Calculated properties

Within GW (G₀W₀@HSE06), tetragonal O3PbTi is found to have a computed min. direct gap of 4.464 eV.
Measurements on unstrained CdSe (hexagonal, P63mc) find a band gap of 1.74 eV. wurtzite CdSe (+3.38% [1-100]/[0001] shear strain) was studied in r2SCANh, where its computed min. direct gap equals 1.589 eV.
Within HSE03, CdMgSSe [Pmm2, No. 25] is found to have a computed min. direct gap of 1.744 eV.
Within HSE06, CaGeTe2 [P4/mmm, No. 123] is found to have a computed min. direct gap of 1.074 eV.
SrV2PdO8 [P-3] was studied in vdW-DF-cx, where its computed min. direct gap equals 1.901 eV.
AuBiO6Sr2 [C2/m, No. 12] ((010) plane strained biaxially by +1.6%, remaining dimensions unchanged) was studied in HSE06, where its computed min. direct gap equals 2.950 eV.
When BaSi2 (Pnma) is measured, the smallest direct gap is 1.39 eV (film, 500 nm, 295 K, direct absorption edge from photocurrent spectrum). orthorhombic BaSi2 (-1% strain applied along the [010] axis) was studied in CAM-B3LYP, where its computed min. direct gap equals 4.279 eV.
Cs2F6PbZn [Fm-3m, No. 225] (in the Rb2PbZnF6 lattice) was studied in DD-r2SCANH, where its computed min. direct gap equals 8.440 eV.